Formula  Space group  Case  Method  Result  measured
ordered Hf₁.₅Zr₀.₅CN  No. 123  -  DFT-LDA  volume 11.7 Å³ per atom  -
InAl  C2/m  -  WC  volume 21.5 Å³ per atom  -
C1 N4 V2 Zr3  No. 156  -  HSE  density of states within about 0.2 eV of the Fermi level 0.165 states/eV per atom; spin polarisation near the Fermi level 34.18 %; largest spin moment on one atom 0.842 μB  -
Be2Si2PAs3  C2  -  GGA-PBEsol  bulk modulus 86 GPa  -
Hf1 O4 V2  No. 141  -  DFT-LDA  net moment 0.00 μB per atom  -
Cd6HgSe3Te4  R3m  -  GGA-PBEsol  energy of formation -0.41 eV per atom  -
magnesium molybdate (MgMoO₄)  No. 63  -  r²SCAN  theoretical smallest direct gap 4.348 eV  MgMoO4 (C2/m): optical gap = 4.97 eV (the energy at which the edge's Urbach tails converge, from 100 to 500 K, by optical absorption, on a single crystal)
Al2 Au1 Pt1  No. 225  in the PtPdAl₂ lattice  TM  theoretical band gap 0.00 eV  -
LiRbKSb  F-43m  -  HSEsol  volume 36.1 Å³ per atom  -
Ag2 Au1 F6 K3  No. 12  -  r2SCAN+D3(BJ)-ATM  mean electron mass 1.14 electron masses  -
BaGa3Sn  I4mm  -  r²SCAN  density of states within about 0.2 eV of the Fermi level 0.233 states/eV per atom  -
In2AlGaSe4  P1  -  DFT-LDA  volume 25.0 Å³ per atom  -
ordered Cd₀.₅Hg₀.₅PbS₀.₅Te₁.₅  No. 6  -  r²SCAN  mean electron mass 0.44 electron masses  -
C1 Hf1 N2 Zr2  No. 44  -  PET-OMAD-S (machine-learned potential)  shear modulus (Hill average) 150.6 GPa; Young's modulus (Hill average) 372.2 GPa; Poisson's ratio (Hill average) 0.236; longitudinal speed of sound in a polycrystal 6.852 km/s; transverse speed of sound in a polycrystal 4.027 km/s; elastic Debye temperature 581.2 K  -
alpha-PbO2-type GeO2  Pbcn  -  r²SCAN  volume 9.1 Å³ per atom  GeO2 (P42/mnm): volume = 9.20 Å³/atom (diffraction)
Al1 As1 Ga3 N3  No. 156  under +3.6% shear between [1-100] and [11-20]  mTASK  theoretical band gap 0.00 eV  -